Within r2SCAN+U, 2H-BaCoO3 is found to have a volume of 13.2 A^3/atom. In experiments on BaCoO3 (P-6m2), the volume is 13.11 Å³/atom (diffraction).
C24H32CdN4O14S2 [P-1, #2] was studied in r2SCAN+rVV10, where its Pugh's ductility index (B/G) equals 2.80, its longitudinal wave speed cL equals 3.99 km/s, its transverse sound velocity equals 1.96 km/s, its average sound velocity equals 2.20 km/s, its Debye temperature equals 309 K and its minimal lattice thermal conductivity (k_min) equals 0.98 W m-1 K-1.
Within r2SCAN, LaRh2Sn [R-3m, #166] is found to have a N_5d(EF) of La in states/(eV·La atom) of 0.42, a N_4f(EF) of La in states/(eV·La atom) of 0.063, a N_4d(EF) of Rh in states/(eV·Rh atom) of 0.37, a N_5s(EF) of Sn in states/(eV·Sn atom) of 0.024 and a N_5p(EF) of Sn in states/(eV·Sn atom) of 0.42.
Within r2SCAN, RbOsNbO6 [Cm, #8] is found to have an effective valence band density of states (300 K) of 8e+19 cm^-3, an energy separation to the next valence band of the same spin of 0.11 eV and a splitting between the highest spin-up and highest spin-down valence states of 0.06 eV.
Ta2VTe6 [C2/m] was studied in r2SCAN+rVV10, where its largest sphere-integrated spin magnetic moment equals 2.12 μ_B.
CuC6O6S2F4·6H2O [P-1, #2] was studied in r2SCAN+rVV10, where its saturation magnetization equals 0.032 T.
Sr3Pd3Zn2 [Cmcm] was studied in r2SCAN, where its ρλ along the worst axis equals 40.6 ×10⁻¹⁶ Ω m².
C8H12Cl2N2O2 [P-1, #2] was studied in r2SCAN+rVV10, where its E_form equals -0.30 eV/atom.
(C6H8N2)(C6Br2F4) [P-1] was studied in r2SCAN+rVV10, where its bulk modulus B equals 14 GPa.
Within r2SCAN, Ca2Ag3AlSn4 [P-4m2, #115] is found to have a closest Ag–Sn contact distance of 2.66 Å, a closest Al–Sn contact distance of 2.79 Å and a closest Ca–Ag contact distance of 3.39 Å.
Within r2SCAN+rVV10, Tl2Te2O5 [P21/c] is found to have an elastic stiffness C11 of 35.5 GPa, an elastic stiffness C12 of 11.2 GPa, an elastic stiffness C13 of 17.4 GPa, an elastic stiffness C22 of 53.7 GPa, an elastic stiffness C23 of 19.4 GPa and an elastic stiffness C33 of 38.4 GPa.
Within r2SCAN shifted to the HSE06 gap, KAlW2O8 [P-3m1] is found to have a no(589 nm) of 1.80 and an index of refraction along c at a wavelength of 589 nm of 1.85.
delta-TaN was studied in r2SCAN, where its tantalum 5d occupation number per atom equals 3.4, its centroid of the occupied Ta 5d PDOS (EF = 0) equals -4.89 eV, its nitrogen 2p occupation number per atom equals 4.2 and its centroid of the occupied N 2p PDOS (EF = 0) equals -7.11 eV.
Within r2SCAN, Ta3Al3C [Fd-3m] is found to have an elastic stiffness C11 of 385 GPa, an elastic stiffness C12 of 113 GPa and an elastic stiffness C44 of 116 GPa.
C10H23NOZn [P-1, #2] was studied in r2SCAN+rVV10, where its average QTAIM atomic volume of N equals 8.8 Å^3, its average QTAIM atomic volume of H equals 6.9 Å^3, its average QTAIM atomic volume of Zn equals 12.7 Å^3, its average QTAIM atomic volume of C equals 8.7 Å^3 and its average QTAIM atomic volume of O equals 12.4 Å^3.
Y3Sc3In2 [Pmmm, #47] was studied in r2SCAN, where its EFG tensor eigenvalue Vzz for In equals -1.84 ×10²¹ V/m², its ηQ(In) equals 0.90, its absolute value of eQV_zz/h at the indium nucleus equals 34.3 MHz and its highest In NQR frequency equals 5.33 MHz.